DFT results

| Crystal | Space group | System | observed | Theory | Remark | Volume [Å³/atom] |
|---|---|---|---|---|---|---|
| ordered Sc0.4In0.4Ga0.2N | #160 | (0001)-plane biaxial strain: -1% | - | MACE-MPA-0 (machine-learned potential) | - | 11.6 |
| Cr2Si | #164 | (11-20)-plane biaxial strain: -1.6% | - | PET-OMat-S (machine-learned potential) | - | 11.7 |
| PbLa2TiO6 | R-3 | at 1.5 GPa | - | PET-MAD-S 1.6+D3(BJ) (machine-learned potential) | - | 14.5 |
| Cd2MnZnTe4 | Cm | +3% uniaxial strain along [100] | - | PBE | - | 34.2 |
| ScTaO4 (scandium orthotantalate) | #15 | - | - | MACE-MPA-0+D3(BJ) (machine-learned potential) | - | 11.1 |
| HfO5W | #5 | pressure: 8 GPa | - | PET-OMAD-S+D3(BJ) (machine-learned potential) | - | 11.2 |
| AsIn3P2 | #119 | (100)-plane biaxial strain: +0.8% | - | GFN1-xTB (tight binding) | - | 27.3 |
| LiAu2 | P-3m1 | +3.6% biaxial strain in the (0001) plane | - | SevenNet-l3i5 (machine-learned potential) | - | 17.5 |
| Mg3S2Se | #156 | - | - | MACE-MPA-0+D3(BJ) (machine-learned potential) | - | 23.7 |
| Ag2Li3F5 | I4/mmm | at 6 GPa | - | PBEsol | - | 9.7 |
| Cs2NaAuCl6 | I4/mmm | at 6 GPa | - | PBE | - | 25.5 |
| ordered Hf0.5Zr0.5C | #123 | - | - | PBE | - | 12.8 |
| PtRh | #166 | (10-10)-plane biaxial strain: -3% | - | PBEsol | - | 13.9 |
| Ba3O5V | #140 | - | - | LDA | doubtful | 16.2 |
| InGaN2 | P-4m2 | - | - | LAK | - | 13.9 |
| beta-silver(I) selenide | - | (001)-plane biaxial strain: +0.75% | unstrained Ag2Se (P212121): volume 19.80 Å³/atom (diffraction) | PBEsol | - | 19.1 |
| ordered Ge0.25Si0.75O2 | #5 | - | - | rigid-ion Morse (force field) | - | 14.5 |
| HgI4Li2 | #111 | - | - | PBEsol | - | 35.6 |
| ordered AlP0.5As0.25Sb0.25 | #25 | - | - | r²SCAN | - | 23.1 |
| 4H-carborundum | - | (0001)-plane biaxial strain: +0.75% | unstrained SiC (R3m): volume 10.33 Å³/atom (diffraction) | LDA | - | 10.3 |
| RuAgO3 | Fd-3m | +0.5% uniaxial strain along [111] | - | PET-OMAD-S (machine-learned potential) | - | 12.4 |
| InLaO4Pd | #107 | - | - | PBE | - | 13.8 |
| Cr2F5 | C2/c | - | volume 12.87 Å³/atom (diffraction) | LDA | - | 11.7 |
| B2 RuTa | - | - | volume 16.19 Å³/atom (diffraction) | AM05 | - | 15.4 |
| MgSiN2 (magnesium silicon nitride) | #156 | - | - | PET-OMat-S (machine-learned potential) | - | 11.1 |
| ordered HfW0.5Mo0.5N2 | #12 | uniaxially strained by -1.2% along [010] | - | PBEsol | - | 10.6 |
| α-GeTe | R3m | - | GeTe (Fm-3m): volume 27.27 Å³/atom (diffraction) | PBEsol | - | 26.2 |
| C3GeSi4 | #215 | - | - | PBE | - | 12.9 |
| AlGa2P3 | #8 | ordering with Cm symmetry, 44% of pairs unlike | - | PBE | - | 21.2 |
| ScInN2 | P4/mmm | +0.75% uniaxial strain along [001] | - | optB88-vdW | - | 12.5 |
| ordered Mg0.5Zn0.5WO4 | #3 | - | - | PET-OMat-S (machine-learned potential) | - | 11.5 |
| Ba3N4O9Si6 | #143 | - | - | PBEsol | - | 14.1 |